compound, space group, case, theory, remark, result, measured
SnSi9, I-4, -, GFN1-xTB (tight binding), -, C13 65.10 GPa; C33 128.8 GPa; C44 54.00 GPa; Hill-averaged Poisson ratio 0.284; empirical-model Hv 6.561 GPa; longitudinal wave speed c_L in a polycrystal 7.275 km s⁻¹, -
rhombohedral InGa₃P₄, #160, "under uniaxial strain of +2.4% in the [11̄00] direction, other dimensions fixed", PBE, -, mean NN distance 2.411 Å; smallest first-neighbour distance of phosphorus 2.382 Å; longest center-to-vertex distance in the P coordination polyhedron 2.581 Å, -
SnHgS2, R3m, -, LDA, doubtful: it includes the strain energy of another functional's geometry, enthalpy of formation -0.26 eV/atom, -
Ge5SiN8, R-3m, -2.4% biaxial strain in the (0001) plane, PBE0@PBE, -, calculated VBM–CBM gap 4.12 eV, -
cubic cesium germanium triiodide, #221, -, PBEsol, -, enthalpy of formation -1.01 eV/atom, -
rhombohedral ScBi₂FeO₆, #146, +1% (0001) biaxial strain, SevenNet-l3i5 (machine-learned potential), -, E_strain 2.168 meV/atom; mean in-plane stress (negative in compression) 2.561 GPa, -
CuCo6Ni, Pm, -, PET-OMat-S (machine-learned potential), -, wavenumber of the lowest-lying optical phonon at the Brillouin zone centre (negative if imaginary) 91.45 cm-1, -
rhombohedral selenium (Se), #148, -, r2SCAN+D3(BJ), -, calculated minimum direct energy gap 1.699 eV, Se (P3221): smallest direct gap 1.95 eV (at an unstated temperature)
cubic Ba₂ZrPbO₆, #225, +1.5% (111) biaxial strain, PBEsol, doubtful, harmonic mean of the directional hole effective masses 1.272 m₀, -
orthorhombic BaSnO₂, #36, -, LDA, -, calculated VBM–CBM gap 1.37 eV, -
tetragonal Mg₂ZnO₃, #139, under +4.5% shear between [001] and [110], MACE-MPA-0 (machine-learned potential), -, E_strain 7.086 meV/atom; τ_shear 5.120 GPa, -
tetragonal Ba₂LaAg₃O₆, #123, -, r2SCAN, doubtful, density of states within about 0.4 eV of the Fermi energy 0.110 states/eV per atom, -
Hf₂S₃Se, -, sheet, HSE06@PBE, -, calculated minimum direct energy gap 1.917 eV, -
tetragonal Cs₄NaLiSb₂Cl₁₂, #139, "under uniaxial strain of -3% in the [001] direction, other dimensions fixed", HSE06@PBE, -, calculated minimum direct energy gap 1.813 eV, -
cubic LiAg₂Ga, #225, -, r2SCAN+D3(BJ), -, density of states within about 0.2 eV of the Fermi energy 0.254 states/eV per atom; average Fermi velocity 12.92 10⁵ m/s, -
monoclinic NaSc₂LiO₄, #12, -, PBE, -, average distance from the Li site to its 2 nearest neighbors 2.320 Å, -
hexagonal WSTe, #187, -, PBE+D3(BJ), -, cell parameter a 3.307 Å; c 12.94 Å; calculated density 9.305 g/cm^3; mean NN distance 2.569 Å, -
TaNbCo4, F-43m, -, PET-OMat-S (machine-learned potential), -, bulk modulus B_0 210 GPa, -
Ca6As2Cl3Br3, P4mm, -, SevenNet-0 (machine-learned potential), -, relative energy vs. Pmmm ordering -3.040 meV/atom, -
Hf2TiSnS8, -, "sheet, +0.5% uniaxial strain in its plane, at right angles to a shortest lattice vector", PBE, -, harmonic mean of the directional hole effective masses 0.333 m₀, -
ReO3-type tungsten(VI) oxide, -, "biaxially strained by +1.5% in the (001) plane, cell otherwise fixed", GW (G0W0@PBEsol), -, calculated VBM–CBM gap 0.94 eV, unstrained WO3 (P21/c): band gap 2.6 eV
Al2PAs, P3m1, -, r2SCAN, without LO-TO splitting, highest optical phonon frequency at Γ 470 cm-1, -
triclinic Hf₂ZrSnO₈, #1, uniaxially strained by +1.6% along [001], PBEsol, -, longest center-to-vertex distance in the Zr coordination polyhedron 2.339 Å; mean lateral strain ε_lat -0.441 %, -
trigonal Ti₂CrN₃, #164, fixed Ti₂MoN₃ cell, AM05, -, density of states within about 0.2 eV of the Fermi energy 0.551 states/eV per atom; spin polarization near the Fermi level 22.74 %; largest local spin magnetic moment μ_spin 2.291 μB, -
Cs2AuSbCl6, P4/mmm, -, optB88-vdW, doubtful, total density of states (TDOS) at E_F 0.180 states/eV per atom, -
hexagonal NbW₂CN₂, #187, -, PET-OMAD-S (machine-learned potential), -, bulk modulus B_0 347 GPa, -
cubic platinum silicide (PtSi), #216, -, revPBE, -, calculated VBM–CBM gap 0.00 eV, "PtSi (phase not stated): band gap 0 eV (metallic, no gap)"
beta-silicon nitride, #176, initialized in the P63 phase, PET-OMAD-S (machine-learned potential), -, ΔE (vs. P31c phase) 2.95 meV/atom, -
Au2P3, C2/m, +1.5% uniaxial strain along [001], HSE06, doubtful: so small a gap may close between the k-points, calculated VBM–CBM gap 0.09 eV, -
NiSBr, -, "sheet, fixed CrSBr cell", HSE06, -, calculated VBM–CBM gap 0.00 eV, -
tetragonal AuGaO₂, #99, -, LDA+U, -, density of states within about 0.2 eV of the Fermi energy 0.391 states/eV per atom; average Fermi velocity 6.430 10⁵ m/s, -
alpha-lithium aluminum oxide, -, -, PET-OMat-S+D3(BJ) (machine-learned potential), -, atomic volume 7.9 Å³ per atom, LiAlO2 (P41212): volume 10.52 Å³/atom (diffraction)